{"compound": "tetragonal HZO", "space_group": "I-4m2", "method": "PET-OMat-S (machine-learned potential)", "volume [Å³ per atom]": 14.4}
{"compound": "chalcopyrite copper aluminum telluride", "method": "PET-MAD-S 1.6 (machine-learned potential)", "volume [Å³ per atom]": 27.4}
{"compound": "LaYGeI2", "space_group": "R3m", "system": "+1% biaxial strain in the (0001) plane", "method": "PBE+D3(BJ)", "volume [Å³ per atom]": 34.4}
{"compound": "demicheleite-(Br) (BiSBr)", "space_group": "Pnma", "system": "+2.25% uniaxial strain along [010]", "expt.": "unstrained BiSBr (Pnma): volume 26.00 Å³/atom (diffraction)", "method": "r2SCAN+D3(BJ)", "volume [Å³ per atom]": 27.5}
{"compound": "InYAl2N4", "space_group": "Cm", "method": "AM05", "volume [Å³ per atom]": 13.4}
{"compound": "orthorhombic Nb3Co3Cu2Al4", "space_group": "C222", "method": "DFT (PBEsol)", "volume [Å³ per atom]": 13.9}
{"compound": "rhombohedral BiSbSTe2", "space_group": "R3m", "system": "+2.4% biaxial strain in the (0001) plane", "method": "PBE+D3(BJ)", "volume [Å³ per atom]": 30.0}
{"compound": "rhombohedral AlB3N2As2", "space_group": "R3m", "method": "PET-OMat-S (machine-learned potential)", "volume [Å³ per atom]": 11.3}